When La2InS4Cl (C2/m) is calculated with r2SCAN, the ε(0) is 20.4.

We ran r2SCAN+SOC on ScZrSnC (scandium zirconium tin carbide) (P-3m1, #164) and found that its E_f is -0.88 eV per atom.

When KIn2TaSe4 (potassium indium tantalum selenide) (I-42m, #121) is calculated with PBEsol, the average electronic part of the relative permittivity is 8.155 and the n_avg (long-wavelength limit, mean over directions) is 2.856.

We ran PBEsol on KLiSnS2 (C2/m) (at 1 GPa) and found that its min. optical phonon freq. at Γ (imag. as negative) is 32.23 cm-1.

When In2Al3As3Bi2 (R3m, #160) (lattice fixed to that of In2Al3As3Sb2) is calculated with PET-OMat-S (machine-learned potential) (remark: without LO-TO splitting), the highest phonon wavenumber at q = 0 (without LO–TO splitting) is 337 cm-1.

When Zr2Te3SeCl4 (Cm, #8) is calculated with r2SCAN0, the calculated bandgap energy is 2.31 eV.

When NiAg4Sn (C2/m) is calculated with AM05, the DOS within ~0.2 eV of EF is 0.409 states/eV per atom.

We ran rVV10 on Zr2TiS6 (C2/m) and found that its E_f is -1.60 eV per atom.

We ran LAK on LaScAs (lanthanum scandium arsenide) (P4/nmm, #129) and found that its DOS within ~0.2 eV of EF is 1.069 states/eV per atom.

We ran PBEsol on Al2ScCNO (R-3m, #166) ([11-20] axis strained by +3%, remaining dimensions unchanged) and found that its calculated bandgap energy is 0.17 eV.

When TaNb3Se2 (tantalum niobium selenide) (P4mm, #99) is calculated with r2SCAN+D3(BJ), the min. optical phonon freq. at Γ (imag. as negative) is 52.45 cm-1.

When the Ca-La-Ag-Cu compound CaLaAgCu (F-43m, #216) is calculated with HSEsol, the calculated bandgap energy is 0.00 eV.

When MgCN2 (R-3m) (-1% uniaxial strain along [11-20]) is calculated with r2SCAN, the c is 14.14 angstrom, the D_calc is 2.487 g/cm³, the mean nearest-neighbor separation is 1.465 angstrom, the shortest center-to-vertex distance in the N coordination polyhedron is 1.225 angstrom, the longest N–X distance (X = first-shell neighbor) is 1.225 angstrom and the average strain perpendicular to the loading direction is 0.195 %. In the lab, unstrained MgCN2 (R-3m) shows a = 3.273, c = 14.128 Å (powder X-ray diffraction).

When the Pt-Pd-Li compound PtPd2Li (P4/mmm, #123) is calculated with r2SCAN, the electrical resistivity at 300 K is 11.8 μΩ·cm.

When Zn4As2IBr (I-4, #82) (+1.6% isotropic strain within the (100) plane) is calculated with r2SCAN, the strain energy is 2.053 meV atom⁻¹ and the direction-averaged in-plane stress σip (positive for tension) is 0.772 GPa.

We ran HSE06 on the Sr-Ag-Zn compound Sr2AgZn (P4/mmm, #123) and found that its calculated bandgap energy is 0.00 eV.

When beta-Cu3Ti is calculated with LDA, the average volume per atom is 12.1 A^3/atom.

We ran DD-r2SCANH on A-lanthana and found that its calculated bandgap energy is 5.97 eV. Measurements on it find a band gap of 5.4 eV.

We ran MS0 on the Ta-Mn compound Ta2Mn (I4/mcm, #140) and found that its average volume per atom is 15.6 A^3/atom.

We ran SevenNet-l3i5 (machine-learned potential) on CsO4Br (F-43m, #216) (lattice fixed to that of CsO4Cl) and found that its min. optical phonon freq. at Γ (imag. as negative) is -55.15 cm-1.

When polonium dioxide (PoO2) (Fm-3m, #225) (+2% isotropic strain within the (001) plane) is calculated with r2SCAN, the average volume per atom is 13.9 A^3/atom. As measured, unstrained PoO2 (Fm-3m) has a volume of 14.93 Å³/atom (diffraction).

We ran MACE-MPA-0 (machine-learned potential) on Ce2NBi (P4/nmm) and found that its min. optical phonon freq. at Γ (imag. as negative) is 40.21 cm-1.

When BeMgAsH (P3m1, #156) is calculated with HSE06 (remark: without LO-TO splitting), the highest phonon wavenumber at q = 0 (without LO–TO splitting) is 1571 cm-1.

We ran r2SCAN on TiNb2AlC2 (P63/mmc) and found that its DOS within ~0.4 eV of EF is 0.290 states/eV per atom.

When ScAl3Ga2N6 (scandium aluminum gallium nitride) (P3m1, #156) is calculated with PBEsol (remark: without LO-TO splitting), the highest phonon wavenumber at q = 0 (without LO–TO splitting) is 804 cm-1.

We ran PET-OMAD-S (machine-learned potential) on γ-CuTi (strained +4.5% in shear between [100] and [001]) and found that its strain energy is 8.273 meV atom⁻¹ and its shear component of the stress tensor is 4.279 GPa.

When AlGa4As3Sb2 (R3m, #160) is calculated with HSE06, the effective mass of electrons is 0.05 m0.

We ran r2SCAN on the Sc-Pt-Ga compound ScPt2Ga (I-4m2, #119) and found that its average volume per atom is 16.0 A^3/atom.

When smithsonite (zinc carbonate) (R-3c, #167) (at p = 1.5 GPa) is calculated with r2SCAN, the min. optical phonon freq. at Γ (imag. as negative) is 154.8 cm-1, the mean phonon thermal conductivity κph at a temperature of 300 K is 6.139 W m-1 K-1, the lattice contribution to the thermal conductivity normal to the c axis at 300 K is 5.990 W m-1 K-1, the phonon thermal conductivity along the c-axis at 300 K is 6.437 W m-1 K-1 and the average κL at 300 K (isotopically pure) is 6.244 W m-1 K-1. In the lab, ZnCO3 (R-3c) shows a thermal conductivity of 3.31 W/(m K) (polycrystal, 99% dense, 308 K, measured on a machined disk) and a thermal conductivity of 3.47 W/(m K) (polycrystal, 308 K, Birch-type apparatus on machined disks). In the lab, ZnCO3 (R-3c) at ambient pressure shows a thermal conductivity of 3.43 W/(m K) (polycrystal, 97% dense, 308 K, steady state).

When the Fe-Co compound Fe2Co (I4/mmm, #139) (at p = 4 GPa) is calculated with PBEsol, the DOS within ~0.2 eV of EF is 0.580 states/eV per atom, the avg. Fermi velocity vF is 4.303 10⁵ m/s, the spin polarization near EF is -40.34 % and the largest single-site spin moment (m_max) is 2.600 μ_B.

When Sr3TiAl2O9 (strontium titanium aluminum oxide) (P-3m1, #164) is calculated with PBEsol, the E_f is -2.90 eV per atom.

When Ba2Rh2Zn (R-3m) is calculated with r2SCAN, the E_f is -0.34 eV per atom.